DFT results

Cu1 Ga1 O6 Sn2 (space group R3) | MACE-MPA-0 (machine-learned potential) | volume per atom: 11.8 Å³ per atom
Sn7 Ti10 (space group P-31m) | PBEsol | volume per atom: 18.6 Å³ per atom
La1 P1 Sc1 (space group I4/mmm) | r2SCAN | volume per atom: 23.7 Å³ per atom
Ti2WMoC4 (space group R3m) | PBEsol | volume per atom: 10.0 Å³ per atom
Ca1 Ga2 Pt2 (space group I4/mmm) | r2SCAN | volume per atom: 19.0 Å³ per atom
Al1 Co3 Cu1 (space group P2/m) | PBEsol | volume per atom: 11.2 Å³ per atom
Ir2 Mg1 Ti2 (space group P4/mbm) | PBEsol | volume per atom: 16.1 Å³ per atom
AuNbS3 (space group P21/m) | HSE06+D3 | volume per atom: 21.3 Å³ per atom
Co8Ni3 (space group C2/m) | PET-OMat-S (machine-learned potential) | volume per atom: 10.8 Å³ per atom
Cs2 I3 K1 (space group P-3m1) | PBEsol | volume per atom: 51.2 Å³ per atom
NaAgBi2W4O16 (space group Cm) | HSE06 | volume per atom: 13.6 Å³ per atom
Bi4 Cd1 Cu1 S8 (space group C2/m) | r2SCAN | volume per atom: 24.2 Å³ per atom
YMnFeGe2 (space group I-4m2) | PBEsol | volume per atom: 15.8 Å³ per atom
Cu1 K2 Nb1 S4 (space group Fddd) | PBEsol | volume per atom: 25.5 Å³ per atom; vs expt.: volume 26.50 Å³/atom (diffraction)
Zr2Au2AlGa (space group P-4m2) | r2SCAN | volume per atom: 20.6 Å³ per atom
Ta3NbNi8Cu4 (space group Fmm2) | r2SCAN | volume per atom: 12.4 Å³ per atom
Bi1 Cu1 Rb5 Sb1 (space group R3m) | AM05 | volume per atom: 40.8 Å³ per atom
As1 Ga3 In3 P5 (space group Pm) | r2SCANh | volume per atom: 24.4 Å³ per atom
Be4SbAsN6 (space group Cm) | PBEsol+D3(BJ) | volume per atom: 9.0 Å³ per atom
As1 Ga2 In2 N3 (space group R3m) | PET-OMat-S (machine-learned potential) | volume per atom: 16.6 Å³ per atom
Ag2ZnSiS2Te2 (space group Fmm2) | HSE06 | volume per atom: 25.4 Å³ per atom
Ba3 Mg2 Sr3 (space group Immm) | PBEsol | volume per atom: 46.6 Å³ per atom
Cd4 Hg1 Se1 Te4 (space group Imm2) | Stillinger-Weber (force field) | volume per atom: 32.7 Å³ per atom
Ag1 Sn4 (space group P4/nbm) | PBEsol | volume per atom: 25.0 Å³ per atom
Co5 Fe4 Hf1 Zr2 (space group P1) | r2SCAN | volume per atom: 13.7 Å³ per atom
Ag1 Cu4 Ni1 Pt2 (space group Pmm2) | SevenNet-l3i5 (machine-learned potential) | volume per atom: 13.5 Å³ per atom
T-YTaO4 (space group I41/a) | HSE06 | volume per atom: 12.3 Å³ per atom; vs expt.: YTaO4 (P2/c): volume 12.21 Å³/atom (diffraction)
N2 Zr3 (space group R-3c) | MACE-MPA-0 (machine-learned potential) | volume per atom: 14.6 Å³ per atom
zinc-blende BeS (space group F-43m) | GAM | volume per atom: 14.9 Å³ per atom
Pd1 Ru1 Sb1 (space group F-43m) | optB88-vdW | volume per atom: 19.5 Å³ per atom
O5 Sc2 Si1 (space group I41/amd) | MACE-MPA-0 (machine-learned potential) | volume per atom: 12.7 Å³ per atom
Pd4 Sc3 Ti1 (space group Fmmm) | PBEsol | volume per atom: 16.9 Å³ per atom